Computed values

Crystal; Symmetry; System; Method; Remark; Result; measured
SrSiO3; Pm-3m; -; r²SCAN; -; atomic volume 9.8 Å^3/atom; SrSiO3 (C2/c): volume 14.87 Å³/atom (293 K, diffraction)
hexagonal monosodium phosphoramidate (NaPO₃NH₃); P6₃, hexagonal; substitutional S on the N site; r²SCAN with HSE06 band edges; -; "(1+/1−) CTL above the VBM 4.13 eV; (1+/1−) CTL below the CBM 2.93 eV"; -
τ-MnAl; P4/mmm; (100) surface, ending in half a plane of Mn over Al; r²SCAN; -; E_surf 1.91 J/m^2; -
orthorhombic Sr₅Al₂As₆(010) surface; Pbam, orthorhombic; top layer Sr, then Sr and As, from the bulk band edges; r²SCAN+rVV10; -; E_vac − E_CBM 1.37 eV; -
tetragonal Ba₇SnBi₂O₂(101) surface; I4/mmm, tetragonal; top layer a half layer of Ba, then BaO; r²SCAN+rVV10; -; isotropic surface stress f (tensile positive) 0.4 N/m; -
Ga5As3S3; Pmm2; O on As's site, site 1c at 0.5 0 0.26, in the growth that favours it most; r²SCAN with HSE06 band edges; -; "ΔEf(q = +1) with the Fermi energy at the VBM 1.20 eV; ΔEf(q = 0) with the Fermi energy at the VBM 2.20 eV; ΔEf(q = -1) with the Fermi energy at the VBM 2.98 eV"; -
C17H16N2; P-1; self-trapped electron; r²SCAN+rVV10; -; "polaron binding energy 0.16 eV; level position below the CBM 0.41 eV; strain energy of the distorted lattice 0.25 eV"; -
monoclinic Ti₂Rh₂SbAs; Pm, monoclinic; missing As atom, at (0.62, 0.5, 0.37) on the 1b Wyckoff position; r²SCAN with HSE06 band edges; further charges may be stable; "(2−/3−) CTL above the VBM 1.21 eV; (2−/3−) CTL below the CBM 0.28 eV"; -
monoclinic Y₂CoMnO₆(10-1) surface; P2₁/c, monoclinic; top layer O, then O and O; r²SCAN+U; -; outward shift δz of outer O atoms with respect to mid-slab -0.17 angstrom; -
HfS3; Cmcm; (130) surface, ending in S over S and HfS, from the bulk band edges; HSE; -; E_vac − E_CBM 4.45 eV; -
wurtzite gallium(III) nitride; -; interstitial Zr diffusion, +4 charge state; RPA+ on HSE06's orbitals; "In r2SCAN a form with the displaced host atom further from the guest, or the host further rearranged, lies up to 0.2 eV below the lowest compact form; this method missed its lab check"; hopping barrier within the (0 0 1) plane 1.54 eV; -
SiO2; P-1; (010) surface, ending in O over Si; r²SCAN; -; outward shift δz of outer O atoms with respect to mid-slab 0.06 angstrom; -
orthorhombic Ba₂In₅P₅; Pnma, orthorhombic; substitutional Se on the P site, multiplicity 4, Wyckoff letter c, fractional position 0.38, 0.25, 0.51; DD-RSH-CAM; -; "(1+/0) CTL above the VBM 0.81 eV; (1+/0) CTL below the CBM 0.02 eV"; -
rhombohedral Ge₃As₂Se₆(01-111) surface; R-3m, rhombohedral; top layer Se, then Ge₃As₂Se₄, from the bulk band edges; r²SCAN+rVV10; -; E_vac − E_CBM 4.17 eV; -
tetragonal Rb₃Mn₂Cl₇(112) surface; I4/mmm, tetragonal; top layer a half layer of Cl, then Cl, Rb, a half layer of Cl and Mn; r²SCAN+U+rVV10; -; outward shift δz of outer Cl atoms with respect to mid-slab -0.17 angstrom; -
krauskopfite (BaSi₂O₄(OH)₂·2H₂O); -; (001) slab, top layer H (out of O₃H), then O (out of SiOH), H, SiH (out of SiOH), H, 3 O (out of O₃H) and BaO, from the bulk band edges; r²SCAN; -; E_vac − E_CBM 1.35 eV; -
hexagonal TbPt₂Sn(10-13) surface; P6₃/mmc, hexagonal; top layer Sn, then TbPt₂ and, on the other side, top layer TbPt₂, then Sn; r²SCAN; -; "average surface energy 1.29 J/m^2; tensile surface stress averaged over both faces and all in-plane directions 1.2 N/m"; -
monoclinic Cu₂CdGeSe₃S; Cm, monoclinic; substitutional Li on the Cd site; r²SCAN with HSE06 band edges; -; "(0/1−) CTL above the VBM 0.04 eV; (0/1−) CTL below the CBM 0.98 eV"; -
Cu3SnF8; C222; (001) surface, ending in half a plane of CuF2 over Cu; r²SCAN; -; isotropic surface stress f (tensile positive) 0.4 N/m; -
cubic barium yttrium tantalate (Ba₂YTaO₆); Fm-3m, cubic; substitutional Pr on the Y site, at the allowed chemical potentials that minimize its formation energy; r²SCAN with HSE06 band edges; "further charges may be stable; The perfect crystal gains by a distortion that a defect or a carrier set off in another calculation, so it is probably unstable at 0 K, and these numbers are for the undistorted form"; defect formation energy with EF halfway between the VBM and CBM 0.24 eV; -
orthorhombic terbium sesquisulfide (Tb₂S₃); Pnma, orthorhombic; substitutional P on the S site, multiplicity 4, Wyckoff letter c, fractional position 0.12, 0.25, 0.94; DD-RSH-CAM; 4f levels left out; "(1+/1−) CTL above the VBM 1.34 eV; (1+/1−) CTL below the CBM 0.15 eV"; -
trigonal BiGaTeO₆; P312, trigonal; H interstitial defect; r²SCAN with HSE06 band edges; -; PL band width W(300 K) for hole capture by the -1 state 0.69 eV; -
cubic bismuth(III) carbonate (Bi₂(CO₃)₃); I2₁3, cubic; (110) slab, top layer a half layer of CO, then O; r²SCAN; -; "average surface energy 0.38 J/m^2; filled surface-state level above Ev 0.13 eV; E_CBM − ESS (lowest unoccupied surface state) 0.12 eV; tensile surface stress averaged over both faces and all in-plane directions -0.1 N/m"; -
orthorhombic BiMg₂O₂(PO₄); Pnma, orthorhombic; substitutional Cl on the O site, on the 8d position, fractional coordinates 0.0, 0.5, 0.83; r²SCAN with HSE06 band edges; -; "number of unpaired electrons in the +1 charge state 0.00; number of unpaired electrons in the 0 charge state 1; number of unpaired electrons in the -1 charge state 0.00"; -
tetragonal CaCuN; P4₂/mmc, tetragonal; substitutional Co on the Cu site; r²SCAN with HSE06 band edges; further charges may be stable; "(1+/0) CTL above the VBM 0.55 eV; (1+/0) CTL below the CBM 0.83 eV"; -
In7GaO12; C2/c; (110) surface, ending in InO3 over 2 In, from the bulk band edges; HSE; -; ionization potential 6.87 eV; -
MnOF2; P21/c; (100) surface, ending in F over Mn, from the bulk band edges; r²SCAN; -; E_vac − E_CBM 5.05 eV; -
orthorhombic C₁₄H₁₆CuN₆S₂(010) surface; Cmc2₁, orthorhombic; top layer N, then 2 H; r²SCAN+rVV10; -; outward shift δz of outer N atoms with respect to mid-slab -1.45 angstrom; -
monoclinic ZnMoF₅(001) surface; C2/c, monoclinic; top layer a half layer of ZnF, then F; r²SCAN+U; -; "outward shift δz of outer Zn atoms with respect to mid-slab -1.81 angstrom; outward shift δz of outer F atoms with respect to mid-slab -0.59 angstrom"; -
β-Ga2O3; C2/m; Cl on O's site next to N on O's site; r²SCAN; Cl_O–N_O(+4) may not be converged; (4+/2+) CTL above the VBM -0.55 eV; -
triclinic Ag₂BiS₃(212) surface; P-1, triclinic; top layer Ag₂BiS₂ (out of Ag₂BiS₃), then Ag₂BiS₃ and, on the other side, top layer S (out of Ag₂BiS₃), then Ag₂BiS₃; r²SCAN; -; "average surface energy 0.35 J/m^2; tensile surface stress averaged over both faces and all in-plane directions 0.3 N/m"; -
rhombohedral MgGeTe₂; R-3m, rhombohedral; substitutional As on the Ge site, at the allowed chemical potentials that minimize its formation energy; r²SCAN+rVV10 with HSE06 band edges; -; defect formation energy with EF halfway between the VBM and CBM 0.70 eV; -